According to hybrid DFT (HSE06), beta-lead monoxide has a calculated lowest direct bandgap of 3.26 eV and a calculated E_gap with SO coupling of 2.85 eV. As measured, it has a band gap of 2.8 eV (massicot). As measured, PbO (P4/nmm) has a smallest direct gap of 2.84 eV (300 K, optical absorption).
According to hybrid DFT (HSE06), gallium orthoarsenate (C2221, No. 20) has a calculated lowest direct bandgap of 5.50 eV, a crystal density of 3.64 g/cc and a decomposition energy ΔEd (compound minus competing phases) of -84 meV atom⁻¹. In the lab, GaAsO4 (hexagonal, P3121) shows a density of 4.2 g/cm³.
According to hybrid DFT (HSE06), BaSrTh2N4 (P63/mmc) has a calculated lowest direct bandgap of 1.67 eV and a calculated E_gap with SO coupling of 1.37 eV.
At the hybrid DFT (HSE06) level, F2INaO2 (P2/c, No. 13) shows a calculated lowest direct bandgap of 5.76 eV.
At the hybrid DFT (HSE06) level, Li3N4NaZr2 (P-3m1, No. 164) shows a calculated lowest direct bandgap of 2.66 eV.
According to hybrid DFT (HSE06), ClF3GeZn (Pmn21, No. 31) has a calculated lowest direct bandgap of 5.87 eV.
According to hybrid DFT (HSE06), MgO6Se2Zn (P21/c, No. 14) has a calculated lowest direct bandgap of 5.61 eV.
According to hybrid DFT (HSE06), strontium metaniobate (Pbcn, No. 60) has a calculated lowest direct bandgap of 5.32 eV. Experimentally, SrNb2O6 (P21/c) has a band gap of 4.18 eV (powder, UV-vis diffuse reflectance absorption edge).